[r2SCAN+rVV10] Li4CaCdO4 (P-3m1): density = 3.99 g/cm³, energy above competing phases = 23 meV/atom, cohesive energy = 4.25 eV/atom
[DFT-PBE] Ga2Zr3N4 (R-3m, rhombohedral): volume = 14 Å³/atom
[DFT-r2SCAN] Li3Cu2Ag4Ga3 (I4/mmm, tetragonal): bulk modulus = 83 GPa
[r2SCAN+U] Sr2CrVO6 (P63mc, hexagonal): volume = 12 Å³/atom
[DFT-HSE06] LiLaS2 (R-3m, rhombohedral): computed band gap = 2.9 eV
[r2SCAN+rVV10] K3GdF6 (P21/c, monoclinic) (remark: the magnetic order is undecided): net magnetic moment = 0.7 μB/atom
[DFT-r2SCAN] CeRh6Sb (Fm-3m, cubic): volume = 16 Å³/atom
[r2SCAN+rVV10] LaBi2 (Cmcm): formation energy = -0.9 eV/atom
[DFT-PBE] Ni7Cu (P-6m2, hexagonal): net magnetic moment = 0.5 μB/atom
[r2SCAN+rVV10] Ba3Si6O12N2 (P-3, trigonal): computed band gap = 5.3 eV; vs expt.: optical gap = 5.25 eV (powder, Tauc plot with exponent 1/2, diffuse reflectance)
[HSEsol] Cs2AgIBr2 (Pnma, orthorhombic): computed band gap = 3.8 eV; vs expt.: optical gap = 3.53 eV (powder, UV-vis spectrum)
[DFT-HSE06] CsCuZn2Se3 (P63/mmc, hexagonal): computed band gap = 0.3 eV